NbSiSe (space group No. 129), -1.6% isotropic strain within the (001) plane; r2SCAN+D3(BJ); (001) out-of-plane strain: 1.593 %
ordered InP0.6Sb0.4 (space group No. 44), +3% isotropic strain within the (001) plane; DFT (PBEsol); computed bandgap energy: 0.00 eV
UNiSb (space group P63/mmc); DFT (r2SCAN) (remark: doubtful); ΔH_f: -0.32 eV atom⁻¹
AlGa3S4Br4 (space group Cm); r2SCAN+D3(BJ); CBM effective mass: 0.39 mₑ
ordered Cd0.5Zn0.5Se (space group No. 156), keeping the CdZnS2 lattice; DFT (PBEsol); computed bandgap energy: 0.96 eV; vs expt.: unstrained Cd0.5Zn0.5Se (alloy, F-43m): band gap = 2.1 eV (experimental value quoted from Adachi's 2009 compilation)
ordered In0.6Al0.4P (space group No. 12); DFT (PBEsol); computed bandgap energy: 0.00 eV; vs expt.: In0.6Al0.4P (alloy, P63mc): band gap = 2.23 eV (nanostructure, 300 K, photoluminescence)
CH7N7O4 (space group No. 7), (001)-plane biaxial strain: +1.5%, cell clamped out of plane; rVV10; strain energy: 0.511 meV atom⁻¹; average in-plane stress (σ_xx + σ_yy)/2 (tensile > 0): 0.561 GPa
Hf2Sc4CuAu (space group No. 47), under +1.5% shear between [010] and [001]; BEEF-vdW; density of states N(E) averaged over approximately E_F ± 0.2 eV: 1.105 states/eV per atom